Simulation summary

TaIr (P4/mmm, tetragonal)
functional: PET-OMat-S (machine-learned potential)
remark: without LO-TO splitting
highest Γ-point phonon frequency: 166 cm-1

Ba3SrTa2Se9 (P-3m1, trigonal)
functional: DFT (PBEsol)
remark: without LO-TO splitting
highest Γ-point phonon frequency: 276 cm-1

ZrTiMo2N4 (Pmmm, orthorhombic)
functional: SevenNet-l3i5 (machine-learned potential)
remark: without LO-TO splitting
highest Γ-point phonon frequency: 513 cm-1

Hf2Nb2C3N (Pmmm, orthorhombic)
functional: PET-OMAD-S (machine-learned potential)
remark: without LO-TO splitting
highest Γ-point phonon frequency: 683 cm-1

AgPbIrH6 (P3m1, trigonal)
functional: r2SCAN meta-GGA
remark: without LO-TO splitting
highest Γ-point phonon frequency: 2056 cm-1

beta-HgS, +1% uniaxial strain parallel to [001]
functional: BLYP
remark: without LO-TO splitting
highest Γ-point phonon frequency: 136 cm-1
expt.: HgS (F-43m): highest zone-centre phonon 177 cm⁻¹ (film, optical spectra)

V2In2N (R-3m, rhombohedral)
functional: MACE-MPA-0 (machine-learned potential)
remark: without LO-TO splitting
highest Γ-point phonon frequency: 348 cm-1

Pb2Zn3STe4 (R3m, rhombohedral)
functional: DFT (PBEsol)
remark: without LO-TO splitting
highest Γ-point phonon frequency: 248 cm-1

CsBr3 (P-1)
functional: PET-OMAD-S (machine-learned potential)
remark: without LO-TO splitting
highest Γ-point phonon frequency: 174 cm-1

NbO2At (Cmcm, orthorhombic)
functional: r²SCAN+D3(BJ)
remark: without LO-TO splitting
highest Γ-point phonon frequency: 731 cm-1

SrCaTi2SnO8 (Cm, monoclinic)
functional: MACE-MPA-0 (machine-learned potential)
remark: without LO-TO splitting
highest Γ-point phonon frequency: 635 cm-1

GeTe (P63/mmc)
functional: DFT (PBEsol)
remark: without LO-TO splitting
highest Γ-point phonon frequency: 174 cm-1
expt.: GeTe (R3m): highest zone-centre phonon 123 cm⁻¹ (Raman)

MgGa2SiN4 (Pmm2, orthorhombic)
functional: DFT (PBEsol)
remark: without LO-TO splitting
highest Γ-point phonon frequency: 880 cm-1

In3Se2SF3 (R32)
functional: r2SCAN meta-GGA
remark: without LO-TO splitting
highest Γ-point phonon frequency: 377 cm-1

CsBiS2 (R3m, rhombohedral)
functional: PET-OMat-S+D3(BJ) (machine-learned potential)
remark: without LO-TO splitting
highest Γ-point phonon frequency: 254 cm-1

Heusler Co2MnGa, (111) biaxial strain, ε = -1%
functional: DFT (PBEsol)
remark: without LO-TO splitting
highest Γ-point phonon frequency: 282 cm-1
expt.: Co2MnGa (Fm-3m): highest zone-centre phonon 260 cm⁻¹ (film, room-temperature infrared reflectance and transmittance)

LuMoO4Br (P-1, triclinic), +1.6% uniaxial strain parallel to [001]
functional: PET-OMAD-S (machine-learned potential)
remark: without LO-TO splitting
highest Γ-point phonon frequency: 913 cm-1

Ta2MoNi (P4/mmm, tetragonal)
functional: r2SCAN meta-GGA
remark: doubtful: differences from other cells or methods may come from unequal k-meshes, smearings or other settings; without LO-TO splitting
highest Γ-point phonon frequency: 249 cm-1

ScSi2NbO8 (I-4m2)
functional: DFT (PBEsol)
remark: without LO-TO splitting
highest Γ-point phonon frequency: 1030 cm-1

Rb2PtSe2 (Immm, orthorhombic), ε_biax = +3.6% in the (100) plane, all other strains zero
functional: r2SCAN meta-GGA
remark: without LO-TO splitting
highest Γ-point phonon frequency: 204 cm-1

Ga4SiGe3O14 (R-3m, rhombohedral)
functional: MACE-MPA-0 (machine-learned potential)
remark: without LO-TO splitting
highest Γ-point phonon frequency: 910 cm-1

K2CdSnS4 (C2), +1.6% uniaxial strain along [010]
functional: r2SCAN meta-GGA
remark: without LO-TO splitting
highest Γ-point phonon frequency: 351 cm-1

2H-MoTe2 (P63/mmc)
functional: DFT-LDA
remark: without LO-TO splitting
highest Γ-point phonon frequency: 295 cm-1
expt.: highest zone-centre phonon 290 cm⁻¹ (micro-Raman)

TaCoRh (C2/m, monoclinic), (001) biaxial strain, ε = -0.5%
functional: r2SCAN meta-GGA
remark: without LO-TO splitting
highest Γ-point phonon frequency: 259 cm-1